Calculations on tellurium-site arsenic (site 1 of 4) in Cd7Se3Te4 (R3m, rhombohedral) (substituted fraction x = 1/12) with SevenNet-l3i5 (machine-learned potential) yield a substitution energy of 1.0 eV.

Calculations on Ru2IrCuAl2 (P4/mmm) with BEEF-vdW yield a mean atomic volume of 14 Å³/atom.

With mBEEF, we obtain for selenium-site arsenic (site 2 of 6) in MgCd2Se3 (magnesium cadmium selenide) (Cm, monoclinic) (substituted fraction x = 1/12) (remark: doubtful: the moment doesn't fit the electron count, so bands are partly filled on this k-mesh) a net spin magnetisation per cell of 0.775 μB and a largest on-site spin moment of 0.228 μB.

Calculations on the (11-20) surface plane of Sc2GeTe (R3m, rhombohedral) (d_slab = 4.0 Å) with PBEsol yield an EA of 4.0 eV.

Calculations on the (100) surface of BeZn2SSe2 (Imm2) (3.8 Å film) with PBEsol yield an EA of 3.0 eV.

Calculations on the (001) surface plane of W-Cr compound WCr (P4/nmm, tetragonal) (d_slab = 18.0 Å) with r2SCAN+rVV10 yield a vacuum work function of 4.4 eV.

With r2SCAN+SOC, we obtain for the (110) surface plane of Ag-Cu compound Ag2Cu7 (I4/mmm, tetragonal) (d_slab = 3.9 Å) (remark: doubtful: it includes the strain energy of another functional's geometry) a specific surface energy of 1.5 J m⁻².

With MACE-MPA-0 (machine-learned potential), we obtain for a neutral Sb-on-Te antisite in USbTe (P4/nmm) (24-atom cell, from the pure elements) an energy of formation of 0.9 eV.

With MACE-MPA-0 (machine-learned potential), we obtain for a neutral Mn-on-Si antisite in MnPd5Si (P4/mmm) (28-atom cell, from the pure elements) an energy of formation of 2.8 eV.

With LDA, we obtain for the (110) surface plane of Ag2SnTe3 (silver tin telluride) (Cmc21, orthorhombic) (d_slab = 13.5 Å) a theoretical E_gap of 0.5 eV. As measured, bulk Ag2SnTe3 (phase not stated) has a band gap of 0.08 eV (thermal gap, transport).

With optB88-vdW, we obtain for RbSrSb (rubidium strontium antimonide) (P4/nmm, tetragonal) a mean atomic volume of 46 Å³/atom.

Calculations on the (110) surface of Pd8In (I4/mmm) (5.9 Å film) with r2SCAN yield a vacuum work function of 4.9 eV.

With PBEsol, we obtain for SrGaN (strontium gallium nitride) (P4/nmm, tetragonal) an E_f of -0.7 eV per atom.

With r2SCAN, we obtain for Ge substituting for In (next to 12 Cu, 3 In and 1 Mg) in MgCu8In3 (P3m1) (1 in 9) a substitution energy of 0.7 eV.

With r2SCAN, we obtain for the Cr-Fe-Pd-Pt compound CrFePd3Pt3 (Amm2, orthorhombic) an average distance from Pd to its 12 nearest neighbors of 2.749 Å.

With r2SCAN, we obtain for SrCaIn2Al2Te8 (P422, tetragonal) an E_f of -0.9 eV per atom.

Calculations on the (11-20) surface plane of Cd4HgSTe4 (R3m, rhombohedral) (d_slab = 4.5 Å) with r2SCAN yield a theoretical E_gap of 2.2 eV.

Calculations on the (100) surface of YNiGe2 (Cmcm) (10.1 Å film) with HSE03 yield a N(E) within ~0.2 eV of EF of 0.468 states/eV per atom.

Calculations on lanthanum-site barium in LaRuPdSi2 (lanthanum ruthenium palladium silicide) (I-4m2, tetragonal) (substituted fraction x = 1/9) with r2SCAN yield a lattice parameter a of 4.148 Å, a lattice parameter c of 10.51 Å, a mean dopant-site bond length (CN = 16) of 3.334 Å and a lattice volume change on a per-atom basis of 1.300 %.

With PBEsol, we obtain for oxygen-site nitrogen (site 4 of 4) in monazite-type CaSeO4 (P21/c, monoclinic) (substituted fraction x = 1/16) (remark: doubtful) a theoretical largest eigenvalue gap in the neighborhood of the Fermi level of 2.119 eV.

Calculations on the (110) surface plane of MnRhCoSi (manganese rhodium cobalt silicide) (F-43m, cubic) (d_slab = 4.1 Å) with HSE06 (remark: doubtful: it includes the strain energy of another functional's geometry) yield a specific surface energy of 1.8 J m⁻².

Calculations on IrIn2O6 (iridium indium oxide) (P42/mnm, tetragonal) with PBEsol yield a N(E) within ~0.4 eV of EF of 0.504 states/eV per atom, a spin polarization near the Fermi level of 3.25 % and a largest on-site spin moment of 0.094 μB.

Calculations on the Sc-Pb compound Sc5Pb3 (P63/mcm, hexagonal) with r2SCAN yield a lattice parameter a of 8.518 Å and a lattice parameter c of 6.194 Å. As measured, it has a = 8.467, c = 6.158 Å (diffraction).

Calculations on Ti2CdAu (P21/m) with PET-OMat-S (machine-learned potential) yield an E_f of -0.2 eV per atom.